Relaxed structures from a DFT study of interstitial Pt in BeO (P63mc)

They can include metastable forms and reference structures, such as a clean host or a free molecule. Learned potentials proposed many of the starting structures, and made any amorphous part.

A periodic cell (Be52O52Pt, charge +1, net moment 1 μB), relaxed in r2SCAN with forces of up to 0.32 eV/Å left:
105
Lattice="6.7271 6.991 0 -2.6908 9.3213 0 4.0363 2.3303 8.741" pbc="T T T"
Be 1.384 3.739 0.004
Be 2.851 6.143 0.002
Be 1.389 8.687 0.002
Be -1.125 6.142 0.686
O 1.341 3.851 1.644
O 4.046 3.87 1.624
O 2.69 6.184 1.637
O 5.395 6.201 1.64
O -1.349 8.536 1.628
O 1.34 8.539 1.644
O 4.032 8.521 1.647
O 6.714 8.539 1.649
O 0 10.848 1.637
O 2.708 10.874 1.635
O 4.137 13.204 1.573
O 5.366 10.85 1.67
O -0.098 6.151 1.881
Be 2.695 3.081 2.172
Be 1.354 5.387 2.204
Be 4.043 5.418 2.173
Be 2.686 7.746 2.173
Be -0.001 7.796 2.24
Be 5.379 7.757 2.186
Be -1.348 10.103 2.178
Be 1.345 10.099 2.178
Be 4.019 10.056 2.19
Be 6.731 10.071 2.192
Be 2.673 12.405 2.156
Be 4.041 14.78 2.189
Be 5.344 12.264 2.422
O 2.693 3.093 3.81
O 1.352 5.416 3.84
O 4.029 5.423 3.802
O 5.374 7.749 3.829
O 2.683 7.751 3.821
O 8.069 7.758 3.811
O 1.34 10.093 3.809
O 4.031 10.078 3.835
O 6.728 10.085 3.826
O 2.694 12.434 3.785
O 4.04 14.73 3.809
O -0.004 7.773 3.858
O 5.349 12.387 3.937
Be 4.024 3.88 4.347
Be 5.373 6.18 4.33
Be 6.731 8.531 4.343
Be -0.005 10.869 4.346
Be 2.673 10.879 4.324
Be 1.352 3.867 4.365
Be 2.69 6.199 4.36
Be 1.346 8.547 4.359
Be 4.024 8.523 4.355
Be 5.388 10.822 4.403
Be 4.008 13.196 4.4
Be 6.739 13.195 4.38
Be 5.368 15.534 4.361
O 2.639 10.912 5.946
O 4.012 3.888 5.99
O 5.378 6.146 5.953
O 2.678 6.205 6.004
O 4.009 8.528 6.021
O 6.751 8.533 5.977
O 9.415 8.546 5.989
O 1.322 8.553 6.003
O 5.405 10.87 6.008
O 8.076 10.865 6.001
O 4.025 13.183 6.021
O 6.737 13.204 6.007
O 5.359 15.529 5.997
Be 2.684 3.104 6.534
Be 4.019 5.433 6.527
Be 2.644 7.744 6.524
Be 5.483 7.655 6.453
Be 8.096 7.759 6.53
Be 1.335 10.116 6.499
Be 6.745 10.083 6.532
Be 3.994 10.244 6.462
Be 5.397 12.436 6.546
Be 8.068 12.409 6.542
Be 2.653 12.46 6.543
Be 4.034 14.722 6.549
Be 6.691 14.748 6.505
O 5.804 7.41 8.08
O 3.928 10.683 8.071
O 6.756 5.335 8.192
O 4.001 5.47 8.192
O 2.413 7.663 8.185
O 8.188 7.749 8.186
O 6.785 10.091 8.18
O 9.42 10.103 8.197
O 8.058 12.383 8.199
O 5.444 12.493 8.193
O 2.598 12.55 8.192
O 6.639 14.744 8.158
O 8.084 17.102 8.175
Pt 4.595 8.892 8.334
Be 7.851 15.558 8.568
Be 3.988 3.934 8.736
Be 9.443 8.564 8.727
Be 8.085 10.859 8.735
Be 2.593 11.045 8.727
Be 9.366 13.144 8.729
Be 4.043 13.177 8.722
Be 6.746 13.213 8.718
Be 5.34 15.508 8.711

A periodic cell (Be52O52Pt, charge -2), relaxed in r2SCAN with forces of up to 0.12 eV/Å left:
105
Lattice="6.7271 6.991 0 -2.6908 9.3213 0 4.0363 2.3303 8.741" pbc="T T T"
Be -0.036 1.524 0.037
Be 2.673 6.217 0.039
Be 5.395 6.184 0.028
Be -1.421 8.488 0.012
Be 1.307 8.483 0.005
Be 5.406 10.837 0.024
Be 1.33 13.25 0.041
Be 3.997 13.196 0.047
Be 1.35 3.876 0.063
Be -0.026 6.185 0.06
Be 4.023 8.545 0.057
O 2.976 10.354 1.255
O -0.303 10.796 1.449
Be 1.424 10.281 1.477
O 3.993 4.209 1.583
O 1.281 8.484 1.62
O 1.337 3.887 1.679
O -0.045 6.182 1.693
O 5.4 6.231 1.715
O 2.619 6.268 1.678
O 4.08 8.391 1.715
O -1.38 8.493 1.699
O 6.662 8.527 1.682
O 5.421 10.829 1.67
O 3.991 13.145 1.725
Be 2.858 2.993 2.202
Be 1.326 5.414 2.207
Be 3.996 5.577 2.212
Be -0.034 7.746 2.223
Be 5.389 7.725 2.25
Be 2.645 7.785 2.219
Be 4.103 9.979 2.159
Be -1.421 10.056 2.184
Be 6.76 10.078 2.201
Be 5.338 12.374 2.219
Be 4.021 14.731 2.211
O 1.539 11.563 2.292
Be 2.549 12.655 2.324
Pt 1.351 10.026 3.685
O 4.114 10.091 3.849
O 2.615 3.199 3.899
O 1.318 5.432 3.872
O 4.042 5.432 3.875
O -0.076 7.636 3.884
O 2.706 7.653 3.877
O 5.339 7.759 3.906
O 7.952 7.782 3.868
O 6.72 10.087 3.866
O 5.363 12.387 3.884
O 4.051 14.795 3.886
O 2.773 12.598 3.996
Be 1.308 3.902 4.39
Be 4.014 3.878 4.431
Be 2.711 6.154 4.394
Be 5.376 6.21 4.408
Be 3.979 8.536 4.406
Be 6.652 8.54 4.41
Be 5.406 10.849 4.402
Be 6.684 13.136 4.41
Be 5.4 15.559 4.404
Be 2.451 1.696 4.487
Be 2.918 11.05 4.479
Be 4.086 13.285 4.451
Be 1.309 8.223 4.572
Be 1.322 10.016 5.88
O 2.725 6.18 6.027
O 8.043 10.848 6.033
O 4.005 3.875 6.069
O 5.375 6.206 6.058
O 4.003 8.525 6.066
O 6.682 8.539 6.061
O 9.327 8.581 6.095
O 2.758 10.894 6.082
O 5.368 10.851 6.063
O 4.048 13.226 6.094
O 6.702 13.157 6.07
O 5.386 15.543 6.062
O 1.333 8.368 6.174
Be 8.108 12.388 6.509
Be 4.043 5.412 6.598
Be 2.691 7.713 6.648
Be 5.355 7.758 6.597
Be 8.05 7.776 6.61
Be 4.013 10.068 6.615
Be 6.715 10.09 6.588
Be 9.394 10.088 6.626
Be 2.652 12.409 6.58
Be 5.355 12.401 6.593
Be 6.692 14.723 6.644
Be 4.039 14.778 6.595
O 8.202 12.372 8.068
O 4.063 5.415 8.238
O 6.713 5.456 8.215
O 5.364 7.763 8.242
O 8.04 7.798 8.21
O 4.005 10.054 8.24
O 6.713 10.1 8.225
O 2.596 12.377 8.169
O 5.318 12.4 8.23
O 2.693 7.726 8.276
O 9.392 10.084 8.251
O 6.691 14.721 8.259
O 8.035 17.039 8.358
Be 6.863 13.132 8.593
Be 3.883 13.203 8.664

A periodic cell (Be52O52Pt, charge -3, net moment 1 μB), relaxed in r2SCAN with forces of up to 0.16 eV/Å left:
105
Lattice="6.7271 6.991 0 -2.6908 9.3213 0 4.0363 2.3303 8.741" pbc="T T T"
Be 1.329 3.854 0.013
Be 0.008 6.181 0.011
Be 2.714 6.218 0.003
Be 5.404 6.239 0.003
Be -1.309 8.541 0.011
Be 1.395 8.534 0.013
Be 0.011 10.839 0.022
Be 1.352 13.199 0.032
Be 4.07 13.19 0.017
Be 5.333 10.63 0.121
O 4.814 9.289 0.775
Pt 6.639 8.51 1.591
O 2.794 10.834 1.622
O 1.419 3.926 1.676
O 5.323 6.131 1.684
O 0.066 6.245 1.68
O 2.691 6.179 1.679
O -1.255 8.433 1.658
O 1.37 8.515 1.672
O 0.181 10.822 1.669
O 1.365 13.155 1.676
O 4.037 13.24 1.669
O 5.495 11.13 1.78
Be 4.222 9.9 2.067
Be 2.701 3.04 2.185
Be 1.374 5.433 2.192
Be 4.015 5.369 2.197
Be 0.045 7.746 2.204
Be 1.493 10.06 2.19
Be 2.749 12.372 2.172
Be 5.403 12.547 2.232
Be 4.046 14.792 2.191
Be -1.106 9.978 2.277
Be 2.552 7.658 2.363
Be 6.736 10.387 2.382
Be 5.121 7.55 2.532
O 3.839 8.356 2.465
O 2.714 3.059 3.845
Be 6.751 8.521 3.799
O 1.423 10.054 3.848
O 2.719 12.406 3.829
O 1.348 5.401 3.851
O 4.036 5.393 3.854
O -0.018 7.763 3.857
O 5.385 12.479 3.874
O 4.044 14.75 3.854
O 5.523 17.001 3.933
O 2.486 7.641 4.034
O 4.1 10.152 3.951
O 6.756 10.205 3.987
O 5.381 7.638 4.114
Be 3.979 8.518 4.175
Be 4.064 3.844 4.336
Be 1.373 3.869 4.401
Be 2.677 6.161 4.418
Be 0.063 10.813 4.384
Be 2.757 10.832 4.371
Be 5.389 10.895 4.44
Be 4.06 13.209 4.364
Be 6.719 13.218 4.353
Be 5.386 15.513 4.428
Be 5.408 6.147 4.479
Be 1.298 8.517 4.463
O 6.689 13.24 5.944
O 4.083 3.848 5.968
O 2.725 6.185 6.005
O 2.707 10.826 6.009
O 8.103 10.874 5.998
O 4.074 13.199 5.993
O 6.765 17.8 5.989
O 5.419 6.155 6.077
O 1.323 8.534 6.094
O 4.027 8.525 6.087
O 5.401 10.885 6.084
O 5.375 15.511 6.072
O 6.755 8.542 6.176
Be 2.707 3.035 6.405
Be 8.051 12.485 6.413
Be 4.051 5.448 6.518
Be 5.409 7.783 6.538
Be 6.743 10.057 6.548
Be 2.776 12.366 6.452
Be 2.72 7.748 6.608
Be 8.055 7.768 6.569
Be 4.062 10.049 6.571
Be 1.366 10.079 6.586
Be 5.406 12.422 6.57
Be 4.048 14.731 6.602
Be 6.721 14.754 6.595
O 9.434 9.98 7.939
O 7.924 12.599 7.894
O 2.838 12.343 8.02
O 4.07 5.451 8.084
O 6.741 5.409 8.241
O 5.398 7.748 8.248
O 8.095 7.746 8.25
O 2.698 7.774 8.237
O 4.083 10.076 8.228
O 6.785 10.123 8.244
O 5.394 12.427 8.212
O 6.713 14.786 8.233
O 8.1 17.085 8.228
Be 4.119 3.789 8.262
Be 8.171 10.982 8.386
Be 6.743 13.211 8.704

A periodic cell (Be52O52Pt, charge -4), relaxed in r2SCAN with forces of up to 0.25 eV/Å left:
105
Lattice="6.7271 6.991 0 -2.6908 9.3213 0 4.0363 2.3303 8.741" pbc="T T T"
Be 1.34 3.843 0.009
Be 1.368 13.234 0.028
Be 4.088 13.237 0.012
Be 5.59 6.487 0.131
Be 5.341 10.611 0.133
Be -1.743 8.957 0.277
O 4.814 9.262 0.767
Pt 6.642 8.391 1.512
O 2.791 10.822 1.618
O 1.412 3.891 1.672
O 0.073 6.217 1.681
O 2.678 6.163 1.684
O -1.233 8.376 1.733
O 1.382 8.504 1.679
O 0.161 10.802 1.654
O 1.353 13.124 1.682
O 4.04 13.223 1.673
O 5.28 6.055 1.779
O 5.491 11.103 1.774
Be 4.237 9.878 2.065
Be 2.693 3.018 2.176
Be 3.98 5.33 2.211
Be 1.364 5.406 2.178
Be 0.068 7.715 2.195
Be 1.488 10.045 2.18
Be 2.75 12.36 2.163
Be 5.412 12.527 2.216
Be 4.04 14.762 2.23
Be -1.101 9.926 2.3
Be 2.559 7.645 2.363
Be 6.716 10.298 2.375
Be 5.113 7.496 2.525
O 3.853 8.333 2.472
Be 6.765 8.565 3.725
O 2.711 3.054 3.839
O 1.349 5.407 3.84
O 1.427 10.051 3.841
O 2.723 12.402 3.824
O 4.023 5.388 3.875
O -0.004 7.759 3.871
O 4.102 10.147 3.94
O 5.391 12.478 3.864
O 4.049 14.741 3.882
O 5.519 17.004 3.927
O 2.497 7.639 4.04
O 6.744 10.215 3.985
O 5.42 7.645 4.091
Be 4.003 8.516 4.202
Be 4.067 3.841 4.33
Be 1.355 3.884 4.373
Be 2.677 6.158 4.426
Be 0.065 10.802 4.378
Be 2.762 10.825 4.377
Be 5.387 10.898 4.44
Be 4.069 13.204 4.363
Be 6.722 13.219 4.353
Be 5.393 15.516 4.438
Be 5.417 6.154 4.485
Be 1.308 8.514 4.469
O 4.086 3.846 5.949
O 8.075 10.906 5.947
O 6.698 13.25 5.945
O 2.734 6.186 6.016
O 2.715 10.83 6.006
O 4.092 13.207 5.977
O 6.772 17.796 5.966
O 5.418 6.158 6.082
O 1.333 8.544 6.097
O 4.037 8.519 6.06
O 5.403 10.898 6.069
O 5.383 15.522 6.077
O 6.758 8.552 6.191
Be 2.665 3.043 6.319
Be 2.8 12.366 6.437
Be 8.054 12.492 6.412
Be 4.058 5.437 6.531
Be 6.736 10.065 6.549
Be 2.729 7.76 6.614
Be 5.419 7.792 6.556
Be 8.064 7.789 6.62
Be 4.071 10.05 6.623
Be 1.375 10.099 6.615
Be 5.415 12.423 6.566
Be 4.06 14.738 6.602
Be 6.729 14.77 6.601
O 9.319 10.032 7.81
O 7.937 12.608 7.897
O 2.877 12.409 7.973
O 4.077 5.402 8.111
Be 4.036 3.71 8.183
O 6.758 5.41 8.237
O 5.4 7.715 8.249
O 2.705 7.783 8.233
O 4.187 10.024 8.197
O 6.79 10.133 8.242
O 5.417 12.432 8.203
O 6.725 14.796 8.235
O 8.088 17.112 8.23
O 8.078 7.748 8.261
Be 8.149 10.992 8.364
Be 4.055 8.546 8.735
Be 6.769 8.54 8.731
Be 5.412 10.836 8.738
Be 4.083 13.169 8.728
Be 6.752 13.222 8.7

A periodic cell (Be112O112Pt, charge -4), relaxed in r2SCAN with forces of up to 0.18 eV/Å left:
225
Lattice="-1.3454 11.6517 -4.3705 -9.4179 6.991 4.3705 9.4179 -2.3303 8.741" pbc="T T T"
O -1.331 8.527 -2.713
O 0.115 10.723 -2.652
O -2.785 10.711 -2.636
O -4.233 13.001 -2.441
Be -1.333 10.1 -2.159
Be -2.978 12.214 -2.009
O 0.118 3.24 -0.701
O -1.334 5.427 -0.509
O -2.674 7.758 -0.536
O 0.021 7.773 -0.539
O -4.06 10.056 -0.498
O -1.33 10.082 -0.494
O 1.391 10.063 -0.524
O -6.67 14.7 -0.55
O -2.742 12.348 -0.406
O -5.456 12.36 -0.433
Be -2.683 6.192 0.003
Be 0.029 6.237 0.013
Be -4.029 8.523 0.005
Be -1.329 8.541 0.002
Be 1.377 8.544 0.002
Be -5.388 10.841 0.038
Be 0.027 10.851 0.038
Be -6.73 13.188 0.025
Be -4.04 13.203 0.004
Be -8.017 15.541 -0.028
Be -2.684 10.845 0.058
Be -1.095 3.952 0.228
O -1.768 2.609 0.477
Pt 0 1.432 1.462
O -3.982 3.843 1.569
O -5.339 6.202 1.632
O -4.006 8.544 1.649
O -6.664 8.559 1.593
O 4.043 8.569 1.626
O -8.027 10.888 1.602
O 2.686 10.902 1.629
O -8.024 15.467 1.647
O -5.364 15.517 1.633
O 1.466 3.987 1.652
O -2.666 6.253 1.651
O 0.073 6.323 1.663
O 2.738 6.26 1.652
O -1.322 8.556 1.659
O 1.378 8.579 1.654
O -5.359 10.858 1.68
O -2.68 10.85 1.696
O 0.008 10.865 1.682
O -9.42 13.185 1.661
O -6.721 13.19 1.675
O -4.042 13.197 1.679
O -1.127 4.181 1.841
O -1.342 13.203 1.775
Be -2.498 2.922 1.914
Be 2.71 3.081 2.182
Be -3.979 5.384 2.159
Be 4.06 5.447 2.189
Be 1.402 5.497 2.19
Be -5.345 7.744 2.186
Be -2.675 7.782 2.183
Be 0.044 7.825 2.194
Be 2.722 7.798 2.197
Be -6.701 10.078 2.184
Be -4.018 10.09 2.202
Be -1.333 10.107 2.202
Be 1.356 10.125 2.194
Be 4.025 10.12 2.164
Be -8.061 12.425 2.193
Be -5.364 12.418 2.191
Be -2.656 12.45 2.167
Be -0.031 12.455 2.18
Be -6.695 14.734 2.178
Be -4.026 14.747 2.171
Be -9.402 14.753 2.171
Be -8.002 17.006 2.156
Be 1.621 0.607 2.305
Be -1.288 5.597 2.277
Be 0.094 3.337 2.396
Be 0.034 1.597 3.701
O -7.7 7.669 3.651
O 4.07 0.761 3.789
O 2.712 3.098 3.846
O 5.399 3.15 3.786
O -6.542 5.326 3.79
O -3.948 5.411 3.81
O 4.028 5.42 3.833
O 5.265 7.709 3.808
O -5.243 7.753 3.818
O -2.643 7.786 3.834
O 0.017 7.794 3.847
O 2.656 7.764 3.839
O -6.661 10.099 3.828
O -4.006 10.104 3.847
O -1.342 10.106 3.85
O 1.304 10.096 3.842
O 3.905 10.058 3.832
O -5.369 12.428 3.845
O -8.041 12.452 3.84
O -6.703 14.753 3.835
O -4.037 14.753 3.82
O 1.475 0.704 3.924
O -2.629 3.092 3.875
O -1.314 5.525 3.911
O 1.373 5.469 3.85
O -2.702 12.43 3.861
O -0.032 12.427 3.867
O 0.053 3.246 4.01
Be 4.054 -0.779 4.348
Be 5.367 1.593 4.272
Be -3.969 3.845 4.32
Be -5.349 6.169 4.322
Be -6.63 8.503 4.338
Be -2.677 15.506 4.324
Be 2.723 1.548 4.408
Be -1.341 3.903 4.399
Be 1.392 3.913 4.441
Be 4.042 3.888 4.356
Be -2.668 6.227 4.374
Be 0.033 6.239 4.397
Be 2.707 6.226 4.369
Be 5.383 6.25 4.357
Be -3.981 8.548 4.36
Be 4.04 8.535 4.373
Be -1.32 8.56 4.369
Be 1.351 8.558 4.376
Be -8 10.857 4.362
Be -5.354 10.877 4.374
Be -2.679 10.896 4.372
Be -0.011 10.894 4.379
Be 2.636 10.875 4.378
Be -6.701 13.214 4.375
Be -4.026 13.208 4.376
Be -1.355 13.217 4.365
Be 1.287 13.21 4.398
Be -5.364 15.539 4.359
Be 7 8.956 4.519
Be -8.451 6.692 4.577
O 5.296 1.652 5.836
O -2.687 15.486 5.927
O 2.692 1.567 6.038
O 4.028 3.891 6.008
O 6.739 3.88 6.013
O -5.327 6.187 5.994
O -2.672 6.225 6.021
O 0.026 6.225 6.038
O 2.687 6.197 6.024
O 5.362 6.151 6.022
O -6.571 8.524 6.007
O 1.335 8.543 6.03
O 3.976 8.468 6.043
O -3.971 8.559 6.003
O -1.318 8.556 6.015
O 2.631 10.848 6.031
O -5.346 10.886 6.014
O -2.67 10.892 6.018
O -0.012 10.882 6.03
O -4.025 13.204 6.017
O -1.335 13.216 6.034
O 1.353 13.19 6.028
O -1.347 3.899 6.056
O 1.38 3.902 6.066
Be 6.604 0.784 6.334
Be 0.01 3.069 6.53
Be 5.375 3.116 6.514
Be -4.018 5.411 6.513
Be -1.325 5.433 6.542
Be 6.739 5.433 6.546
Be -5.295 7.742 6.52
Be -2.658 7.78 6.525
Be -4.013 10.123 6.53
Be 2.74 12.407 6.537
Be 4.048 0.798 6.563
Be 2.699 3.101 6.574
Be 8.066 3.071 6.573
Be 1.359 5.43 6.576
Be 4.033 5.413 6.551
Be 2.671 7.736 6.557
Be 5.321 7.682 6.562
Be 0.01 7.772 6.558
Be 3.907 10.007 6.641
Be -1.341 10.117 6.551
Be 1.316 10.107 6.563
Be 0.01 12.45 6.572
Be -2.673 12.458 6.563
Be -4.03 14.77 6.598
Be -1.332 14.792 6.577
O 6.141 0.667 7.735
O 7.712 -1.624 7.825
O -4.037 5.419 8.144
O -2.676 7.793 8.144
O 3.874 0.778 8.217
O 0.013 3.115 8.201
O 2.69 3.113 8.211
O 5.37 3.122 8.171
O -1.326 5.44 8.172
O 1.353 5.442 8.21
O 4.041 5.423 8.197
O 2.677 7.749 8.2
O 0.004 7.775 8.198
O -1.343 10.113 8.193
O 1.322 10.102 8.21
O 0.01 12.439 8.217
O -2.675 12.451 8.209
O -1.357 14.824 8.201
Be 8.726 -0.521 8.327
Be 6.583 -0.642 8.475
Be 5.281 1.535 8.645
Be -2.705 6.214 8.621
Be 1.347 3.875 8.744
Be 4.039 3.873 8.744
Be 0.014 6.213 8.73
Be 2.708 6.208 8.73
Be -1.345 8.56 8.71
Be 1.36 8.552 8.723
Be -2.678 10.906 8.729
Be -0.006 10.896 8.747
Be -1.329 13.296 8.742
O -2.746 6.213 10.18
O -1.364 8.544 10.334
O 1.365 3.859 10.355
O 0.007 6.212 10.365
Be -1.435 5.39 10.694
Be 0.032 7.808 10.838
Be 1.432 5.402 10.907
Be 2.719 3.096 10.979

A periodic cell (Be112O112Pt, charge -4), relaxed in r2SCAN with forces of up to 0.13 eV/Å left:
225
Lattice="-1.3454 11.6517 -4.3705 -9.4179 6.991 4.3705 9.4179 -2.3303 8.741" pbc="T T T"
O -1.343 8.542 -2.709
O -2.807 10.727 -2.599
O 0.113 10.725 -2.64
Be -1.342 10.111 -2.135
Be -2.981 12.176 -1.861
O -4.26 13.013 -1.907
O 0.016 3.122 -0.676
O -1.347 5.482 -0.546
O -2.689 7.788 -0.533
O 0.016 7.782 -0.528
O -4.084 10.072 -0.471
O -1.331 10.082 -0.476
O 1.387 10.072 -0.511
O -6.692 14.72 -0.527
O -5.622 12.291 -0.322
O -2.677 12.327 -0.287
Be -4.102 13.195 -0.22
Be -2.671 6.212 -0.008
Be -0.022 6.209 0.011
Be -4.039 8.534 0.015
Be -1.331 8.543 0.01
Be 1.362 8.546 0.013
Be 0.023 10.867 0.044
Be -8.04 15.568 -0.018
Be -1.397 3.638 0.125
Be -5.437 10.815 0.094
Be -2.68 10.831 0.116
Be -6.8 13.201 0.08
O -1.957 2.314 0.763
Pt -0.118 1.433 1.508
O -4.007 3.868 1.601
O -5.357 6.214 1.634
O -2.689 6.271 1.65
O -6.672 8.557 1.579
O 4.046 8.58 1.637
O -8.055 10.892 1.619
O 2.689 10.906 1.634
O 1.403 3.973 1.662
O 0.045 6.311 1.667
O 2.716 6.262 1.658
O -4.025 8.544 1.663
O -1.33 8.559 1.67
O 1.37 8.583 1.666
O -5.386 10.839 1.725
O -2.693 10.83 1.737
O 0.007 10.869 1.692
O -9.43 13.214 1.652
O -6.762 13.211 1.718
O -4.07 13.2 1.698
O -8.038 15.489 1.655
O -5.389 15.536 1.659
O -1.242 4.153 1.767
O -1.338 13.211 1.799
Be -2.532 2.919 2.067
Be 4.033 10.131 2.145
Be -2.684 12.464 2.135
Be 2.67 3.092 2.181
Be -3.992 5.402 2.169
Be 1.371 5.492 2.188
Be 4.044 5.458 2.187
Be -1.323 5.57 2.235
Be -5.358 7.752 2.178
Be -2.687 7.788 2.187
Be 0.03 7.816 2.195
Be 2.716 7.805 2.194
Be -6.733 10.088 2.202
Be -4.039 10.089 2.229
Be -1.335 10.108 2.219
Be 1.358 10.13 2.198
Be -8.091 12.435 2.212
Be -5.378 12.431 2.187
Be -0.032 12.459 2.182
Be -6.717 14.749 2.202
Be -4.041 14.734 2.155
Be -9.411 14.768 2.185
Be -8.008 17.02 2.178
Be 1.562 0.644 2.296
Be -0.01 3.346 2.377
O -7.905 7.775 3.584
Be 0.023 1.606 3.734
O 4.064 0.776 3.802
O 2.702 3.115 3.844
O 5.382 3.15 3.797
O -6.59 5.372 3.793
O -3.986 5.447 3.823
O 1.375 5.494 3.85
O 4.034 5.454 3.833
O -5.334 7.77 3.816
O -2.674 7.802 3.839
O 0.021 7.814 3.848
O 2.695 7.809 3.84
O 5.33 7.775 3.827
Be -9.443 8.416 3.796
O -6.729 10.102 3.844
O 1.359 10.122 3.846
O 4.039 10.149 3.811
O -4.049 14.758 3.822
O 1.476 0.721 3.933
O -2.646 3.182 3.94
O -1.325 5.539 3.893
O -4.038 10.103 3.866
O -1.334 10.116 3.862
O -8.084 12.43 3.851
O -5.393 12.429 3.86
O -2.704 12.434 3.869
O 0.013 12.432 3.867
O -6.717 14.759 3.855
O 0.035 3.28 4.004
Be 5.361 1.596 4.293
Be -5.375 6.187 4.336
Be -6.704 8.532 4.339
Be -2.686 15.503 4.307
Be 4.045 -0.769 4.352
Be 2.714 1.561 4.404
Be -3.995 3.88 4.36
Be -1.347 3.934 4.431
Be 1.38 3.93 4.427
Be 4.033 3.907 4.353
Be -2.68 6.239 4.369
Be 0.023 6.253 4.381
Be 2.71 6.254 4.364
Be 5.39 6.276 4.364
Be -4.027 8.553 4.366
Be -1.332 8.57 4.368
Be 1.365 8.579 4.373
Be 4.08 8.588 4.378
Be -8.112 10.852 4.383
Be -5.397 10.884 4.381
Be -2.694 10.903 4.371
Be 0.014 10.901 4.378
Be 2.719 10.899 4.382
Be -6.732 13.205 4.378
Be -4.038 13.21 4.369
Be -1.347 13.213 4.351
Be 1.35 13.205 4.382
Be -5.37 15.54 4.361
Be 6.954 8.894 4.504
Be -8.478 6.656 4.64
O 5.312 1.624 5.885
O -2.686 15.491 5.909
O 2.698 1.574 6.042
O 4.028 3.896 6.005
O 6.721 3.896 6.004
O -5.34 6.202 6.006
O -2.682 6.234 6.021
O 0.017 6.234 6.028
O 2.686 6.216 6.016
O 5.352 6.175 6.026
O -6.598 8.532 5.999
O 3.976 8.508 6.047
O -3.996 8.563 6.007
O -1.333 8.568 6.01
O 1.335 8.561 6.022
O -5.376 10.893 6.023
O -2.688 10.901 6.019
O -0.01 10.893 6.024
O 2.655 10.859 6.035
O -4.036 13.221 6.026
O -1.334 13.218 6.026
O 1.367 13.192 6.017
O -1.347 3.914 6.078
O 1.381 3.908 6.058
Be 6.682 0.871 6.338
Be 4.034 0.807 6.54
Be 0.006 3.077 6.53
Be 5.374 3.129 6.531
Be -4.027 5.426 6.527
Be -1.338 5.445 6.545
Be 4.028 5.422 6.545
Be -5.324 7.755 6.528
Be -2.675 7.79 6.523
Be 0.004 7.787 6.537
Be -4.035 10.129 6.532
Be -1.352 10.134 6.542
Be 2.699 3.111 6.565
Be 8.064 3.111 6.58
Be 1.355 5.437 6.554
Be 6.729 5.449 6.552
Be 5.303 7.697 6.595
Be 2.663 7.75 6.555
Be 1.313 10.124 6.564
Be 2.745 12.421 6.558
Be -2.683 12.466 6.558
Be 0.012 12.458 6.563
Be -4.017 14.786 6.588
Be -1.333 14.786 6.567
Be 3.854 9.994 6.745
O 7.941 -1.574 7.771
O 6.562 0.962 7.835
O -2.687 7.807 8.147
O 4.016 0.792 8.191
O 0.013 3.116 8.199
O 2.703 3.106 8.202
O 5.363 3.157 8.182
O -4.039 5.435 8.165
O 1.351 5.431 8.187
O 4.033 5.433 8.191
O -1.344 5.454 8.178
O 2.646 7.729 8.197
O -0.004 7.787 8.166
O -1.364 10.138 8.177
O 1.276 10.112 8.211
O -2.685 12.466 8.207
O 0.001 12.455 8.21
O -1.353 14.807 8.198
Be 6.785 -0.617 8.336
Be -2.715 6.24 8.64
Be 5.383 1.58 8.673
Be 1.348 3.86 8.719
Be 4.04 3.887 8.743
Be 0.013 6.229 8.677
Be 2.698 6.206 8.707
Be -1.34 8.586 8.678
Be 1.341 8.56 8.726
Be -2.697 10.919 8.728
Be -0.029 10.912 8.745
Be -1.332 13.292 8.746
O -2.747 6.264 10.225
O 1.369 3.856 10.336
O 0.029 6.227 10.287
O -1.331 8.587 10.28
Be -1.397 5.412 10.641
Be 1.438 5.4 10.783
Be -0.007 7.811 10.841
Be 2.72 3.094 10.967
